Computed values

| crystal | symmetry | case | method | remark | result | lab value |
|---|---|---|---|---|---|---|
| Li2AgSn2 | I41/amd | (001) surface, 19.8 Å film | PBE+D3(BJ) | doubtful: it includes the strain energy of another functional's geometry | surface energy 1.30 J/m2 | - |
| Sb2SeTe2 | R3m | sheet, 3 layers | DFT-LDA | doubtful | ionization energy 4.53 eV | - |
| tetragonal MgK₂H₂F₂ | I4/mmm | - | DFT (PBE) | - | mean electron mass 0.70 m_e | - |
| defect chalcopyrite zinc aluminum selenide | - | neutral V_Al center (site 1 of 2), 35-atom cell, from the pure elements | SCAN | doubtful: it includes the strain energy of another functional's geometry | defect formation energy 5.32 eV | - |
| cubic CdMg₃ | Pm3̄m | (1 1 1) surface, 7.6 Å film | DFT (PBEsol) | - | density of states within about 0.2 eV of the Fermi level 0.561 states/eV per atom | - |
| rock-salt CaO | Fm-3m | - | DFT-LDA | - | volume 13.1 Å³/atom | volume 13.92 Å³/atom (298 K, diffraction) |
| trigonal Ga₃InTe₂Se₂ | P3m1 | Cd_In center, 1 in 4 | r2SCAN+D3(BJ) | - | calculated widest gap near the Fermi level 0.499 eV; calculated gap between filled and empty levels 0.000 eV | - |
| monoclinic ZrHf₂Se₄Te₂ | C2/m | - | r2SCAN+D3(BJ) | - | mean distance from Hf to its 6 nearest neighbours 2.769 Å | - |